Calculated properties

InGaSe2 (Pm) | PBE+D3(BJ) | energy of formation -0.50 eV per atom
IOY (P4/nmm, tetragonal) | LDA | energy of formation -3.26 eV per atom
NbSe₈TaTl₆ (P4̄3m, cubic) | PBE | energy of formation -0.60 eV per atom
AsLiSe₂ (C2/m, monoclinic) | PBE+D4 (remark: doubtful: it includes the strain energy of another functional's geometry) | energy of formation -0.54 eV per atom
AlCu₂Ni (F4̄3m, cubic) | PBE (remark: doubtful: it includes the strain energy of another functional's geometry) | energy of formation -0.26 eV per atom
Se₂Te₂TiW, two-dimensional (2D) nanosheet | PBEsol | energy of formation -0.51 eV per atom
NbO₅Ta (P2₁/m, monoclinic) | PBE | energy of formation -2.78 eV per atom
Bi₂O₂S (I4/mmm, tetragonal) | LDA | energy of formation -1.01 eV per atom
Hf₂O₈TiZr (Pmmm, orthorhombic) | LAK | energy of formation -3.73 eV per atom
Li₄N₂Sr (I4₁/amd, tetragonal) | MACE-MPA-0+D3(BJ) (machine-learned potential) | energy of formation -0.58 eV per atom
Hf3CN2 (P21/m) | PBEsol | energy of formation -1.71 eV per atom
In6Te3Se2S (Cm) | PBE+D3(BJ) | energy of formation -0.37 eV per atom
AlIn₂P₃ (I4̄m2, tetragonal) | LDA (remark: doubtful: it includes the strain energy of another functional's geometry) | energy of formation -0.33 eV per atom
Cd₄HgMgS₃Se₃ (Cm, monoclinic) | AM05 | energy of formation -0.65 eV per atom
Cs₂GeI₆ (Fm3̄m, cubic) | MACE-MPA-0+D3(BJ) (machine-learned potential) | energy of formation -1.16 eV per atom
GeN₂OSi (Cc, monoclinic) | PBE | energy of formation -1.09 eV per atom
CdI2-type HfS₂, two-dimensional (2D) nanosheet, layer number N = 1 | PBE+D3(BJ) | energy of formation -1.61 eV per atom
AlC₂TaTi₂ (P6₃mc, hexagonal) | PBE (remark: doubtful: it includes the strain energy of another functional's geometry) | energy of formation -0.80 eV per atom
MnP-type GeNi | PBE (remark: doubtful: it includes the strain energy of another functional's geometry) | energy of formation -0.30 eV per atom
B₄HfTi (Immm, orthorhombic) | RPBE (remark: doubtful: it includes the strain energy of another functional's geometry) | energy of formation -0.98 eV per atom
WSSe (P-3m1), sheet, 1 layer | PBE+D3(BJ) | energy of formation -0.63 eV per atom
CsCl-type RuTi | PBEsol (remark: doubtful: it includes the strain energy of another functional's geometry) | energy of formation -0.72 eV per atom [experiment: formation enthalpy -154 kJ/mol (calorimetry)]
Mo₂N (R3̄m, rhombohedral) | RPBE (remark: doubtful: it includes the strain energy of another functional's geometry) | energy of formation -0.24 eV per atom [experiment: Mo2N (phase not stated): formation enthalpy -19.5 kcal/mol (298.15 K, combustion calorimetry)]
Hf₂O₈SiSn (I4̄m2, tetragonal) | PBEsol (remark: doubtful: it includes the strain energy of another functional's geometry) | energy of formation -2.84 eV per atom
Mo₂S₃Te (Cm, monoclinic) | PET-OMat-S+D3(BJ) (machine-learned potential) | energy of formation -0.82 eV per atom
In6Te5S, sheet | PET-OMAD-S (machine-learned potential) | energy of formation -0.30 eV per atom
BiNaO₆Ti₂ (C2/m, monoclinic) | revPBE (remark: doubtful: it includes the strain energy of another functional's geometry) | energy of formation -2.31 eV per atom
Ge₂O₈SiSn (Cmm2, orthorhombic) | PBEsol | energy of formation -1.94 eV per atom
MoReS₄ (Pmma, orthorhombic), two-dimensional (2D) nanosheet, layer number N = 1 | PBE+D3(BJ) | energy of formation -0.60 eV per atom
CrSbS3 (P3m1) | LDA (remark: doubtful: it includes the strain energy of another functional's geometry) | energy of formation -0.32 eV per atom
AlRu₃Si₂ (P3̄m1, trigonal) | PET-OMAD-S (machine-learned potential) | energy of formation -0.76 eV per atom
Cl₄H₈Li₃NaO₄ (C2/m, monoclinic) | PBE | energy of formation -1.36 eV per atom